DFT results

Na₂AuP (#63) was studied in derived from AMSET without the carriers' screening of phonons (r2SCAN's bands fitted to HSE06's, with spin-orbit coupling), and from the phonons' Boltzmann equation (r2SCAN), where its peak figure of merit with holes at 600 K for the lattice scaled from 300 K equals 0.73. Within Boltzmann equation in r2SCAN, In₂Ga₃As₃S₃ (#157) (temperature: 300) is found to have a mean lattice thermal conductivity at 300 K by the Boltzmann equation in r2SCAN of 9.42 W/(m K), a lattice thermal conductivity in its worst direction at 300 K by the Boltzmann equation in r2SCAN of 9.28 W/(m K), a ratio of the best direction's lattice thermal conductivity to the worst's at 300 K by the Boltzmann equation in r2SCAN of 1.04, a mean width of the phonons, as a share of their frequency, at 300 K by the Boltzmann equation in r2SCAN of 1.04 % and a share of the lattice thermal conductivity that is tunnelling between modes at 300 K by the Boltzmann equation in r2SCAN of 1.01 %. Within DD-r2SCANH with spin-orbit coupling, zinc-blende BeSe (#216) is found to have an excess of the least direct gap over the band gap by DD-r2SCANH of 2.00 eV. Within r2SCAN+rVV10, La₄CoIn (#216) is found to have a density of 7.04 g/cm³, an energy above competing phases of 47 meV/atom, a cohesive energy of 4.33 eV/atom and a states at Fermi level of 1.03 per eV per atom. Ti₂InN MAX phase was studied in r²SCAN, where its net magnetic moment equals 0.00 μB/atom. Within Boltzmann equation in r2SCAN, ordered ZnSnAs₀.₅P₁.₅ (#5) is found to have a share of the lattice thermal conductivity that is tunnelling between modes at 300 K by the Boltzmann equation in r2SCAN of 0.27 %, a ratio of the best direction's lattice thermal conductivity to the worst's at 300 K by the Boltzmann equation in r2SCAN of 1.11, a lattice thermal conductivity in its worst direction at 300 K by the Boltzmann equation in r2SCAN of 24.42 W/(m K), a mean width of the phonons, as a share of their frequency, at 300 K by the Boltzmann equation in r2SCAN of 0.62 % and a mean lattice thermal conductivity in r2SCAN at 300 K of 25.6 W/(m K). In experiments on ZnSnAs0.5P1.5 (alloy, I-42d), the thermal conductivity is 2.2 W/(m K) (300 K, flash thermal diffusivity). Co2Si-type Sr₂Ge was studied in r2SCAN+rVV10, where its density equals 4.14 g/cm³, its energy above competing phases equals -63 meV/atom and its cohesive energy equals 3.31 eV/atom. Within r2SCAN, quasi-harmonic to first order, LaTi4Se8 (C2) is found to have a mean linear thermal expansion at 300 K by r2SCAN of 8.5 10⁻⁶/K, a mean linear thermal expansion from 300 to 1000 K by r2SCAN of 8.8 10⁻⁶/K, a mean Grüneisen parameter at 300 K by r2SCAN of 0.731 and a thermal pressure coefficient at 300 K by r2SCAN of 1.15 MPa/K. CuAl2-type Ta₂Ni (#140) was studied in r²SCAN, where its shear modulus equals 98 GPa and its Young's modulus equals 258 GPa. BiGaO3 (Pcca) was studied in r²SCAN, where its density equals 7.77 g/cm³, its energy above competing phases equals 16 meV/atom and its cohesive energy equals 4.38 eV/atom. BiCuOSe (#129) was studied in r²SCAN, where its formation energy equals -0.72 eV/atom. Li₅InS₄ (#11) was studied in HSE, where its computed band gap equals 3.53 eV. Within Boltzmann equation in r2SCAN+rVV10, with Te's mass set to 79, La2TeS2 (P-3m1) (temperature: 300, mass of: Te, mass: 79.0) is found to have a share of the lattice thermal conductivity that is tunnelling between modes at 300 K by the Boltzmann equation in r2SCAN, with one element's mass changed of 1.00 %, a share of the heat-carrying phonons' scattering that is by four-phonon collisions at 300 K by the Boltzmann equation in r2SCAN, with one element's mass changed of 7.0 %, a free path beyond which half of the heat is carried at 300 K by the Boltzmann equation in r2SCAN, with one element's mass changed of 38.0 nm, a lattice thermal conductivity along a at 300 K by the Boltzmann equation in r2SCAN, with one element's mass changed of 4.88 W/(m K), a lattice thermal conductivity along b at 300 K by the Boltzmann equation in r2SCAN, with one element's mass changed of 4.88 W/(m K) and a lattice thermal conductivity along c at 300 K by the Boltzmann equation in r2SCAN, with one element's mass changed of 4.76 W/(m K). LaGeSi (#74) was studied in r²SCAN, where its formation energy equals -0.72 eV/atom. Gd3CuO6 (P-1) (temperature: 300) was studied in Boltzmann equation in r2SCAN+U (remark: without scattering by spins), where its mean lattice thermal conductivity at 300 K by the Boltzmann equation in r2SCAN+U equals 3.57 W/(m K), its lattice thermal conductivity in r2SCAN+U at 300 K in the worst direction equals 3.02 W/(m K) and its ratio of the lattice thermal conductivity in r2SCAN+U at 300 K in the best direction to that in the worst equals 1.3. Rb3Mo2Br9 (P63/mmc) was studied in an independent-particle absorption spectrum (r2SCAN+U+rVV10), where its limiting solar efficiency of a film 30 nm thick equals 0.4 %. Pt₂Bi₃Sb (#4) was studied in r2SCAN+rVV10, where its net magnetic moment equals 0.00 μB/atom. Within GGA-PBEsol, Nb₄AlC₂ (#194) is found to have a formation energy of -0.57 eV/atom. The (113) surface of Fe₁₃Si₂ (#2) was studied in r²SCAN, where its work function equals 4.73 eV. Within GGA-PBEsol, In₂SbSe (#123) is found to have a phonon-limited resistivity at 300 K of 19.7 μΩ cm. CoCu₃Al₄ (#123) was studied in r²SCAN, where its density equals 5.93 g/cm³, its energy above competing phases equals 21 meV/atom, its cohesive energy equals 4.15 eV/atom and its states at Fermi level equals 0.16 per eV per atom. Within PBEsol, from the optical spectrum, Sm₃NiSi₂ (#62) (wavelength: 633, thickness: 10) is found to have a plasma energy of the free electrons of 1.59 eV. CaPtGe (Pnma) was studied in r²SCAN, where its rise of the highest Raman-active line for 1% of linear compression equals 13.1 cm⁻¹. Within r²SCAN, Y₂W₂C₃ (#12) is found to have a formation energy of -0.43 eV/atom. Y₆IrO₁₂ (#148) was studied in r2SCANh, where its largest atomic moment equals 1.27 μB, its magnetisation equals 0.00 T and its lead of parallel spins over the best other order equals -2 meV per magnetic atom. The (111) surface of Cr3Si-type Zr₃Hg was studied in r²SCAN, where its work function equals 3.45 eV. Ag2BeGeSe4 (I-4) was studied in HSE, where its computed least direct gap equals 1.69 eV. The (211) surface of Nb₄NiSi (#124) (NM calculation) was studied in r²SCAN, where its surface energy equals 2.52 J/m2. GeSiSe₃ (#12) was studied in HSE, where its computed least direct gap equals 1.59 eV. The (111) surface of Cu2ZnIn2S5 (C222) was studied in r2SCAN+rVV10 (remark: may be polar), where its surface energy equals 0.74 J/m2. NdCu4Hg (F-43m) was studied in GGA-PBEsol, where its density equals 10.66 g/cm³, its energy above competing phases equals -8 meV/atom and its states at Fermi level equals 0.49 per eV per atom. Within Boltzmann equation in r2SCAN, La₂Pd₂O₇ (#227) is found to have a share of the lattice thermal conductivity that is tunnelling between modes at 300 K by the Boltzmann equation in r2SCAN of 5.65 %, a ratio of the best direction's lattice thermal conductivity to the worst's at 300 K by the Boltzmann equation in r2SCAN of 1.00, a lattice thermal conductivity in r2SCAN at 300 K in the worst direction of 8.92 W/(m K), a mean width of the phonons, as a share of their frequency, at 300 K by the Boltzmann equation in r2SCAN of 1.58 % and a mean lattice thermal conductivity at 300 K by the Boltzmann equation in r2SCAN of 8.92 W/(m K).